At the r2SCAN+rVV10 level, Ge$_{2}$SeTe in Pmc2$_{1}$ shows a volume of 26.0 Å³ per atom.
At the GGA-PBEsol level, TiWCoRu$_{5}$Al$_{4}$ in Pmm2 shows a volume of 13.4 Å³ per atom.
According to rev-vdW-DF2, Ge2SbPTe6 in Pm has a volume of 28.6 Å³ per atom.
According to MACE-MPA-0 (machine-learned potential), MnAu5In in P4/mmm has a volume of 19.8 Å³ per atom.
According to MACE-MPA-0 (machine-learned potential), BaSrHf2O6 in #6 has a volume of 21.9 Å³ per atom.
According to EAM (force field), NiAgCu$_{3}$ in Cm has a volume of 13.1 Å³ per atom.
According to MACE-MPA-0 (machine-learned potential), Ni2P2O7 in C2/m (remark: not the ground state) has a volume of 10.8 Å³ per atom. When Ni2P2O7 (P21/c) is measured, the volume is 10.71 Å³/atom (diffraction).
According to HSE06 hybrid DFT, Sc$_{8}$P$_{4}$Se$_{3}$S in Fmm2 has a volume of 19.1 Å³ per atom.
According to SevenNet-0 (machine-learned potential), Cs$_{2}$PdS$_{2}$ in Immm has a volume of 30.4 Å³ per atom.
According to GGA-PBEsol, AuPd$_{4}$Sn in Pm has a volume of 15.8 Å³ per atom.
At the DFT-LDA level, Li$_{4}$SiGeS$_{6}$ in Cm shows a volume of 18.6 Å³ per atom.
At the HSE06+D3 level, Ga$_{8}$Te$_{3}$Se$_{5}$ in Cm shows a volume of 27.1 Å³ per atom.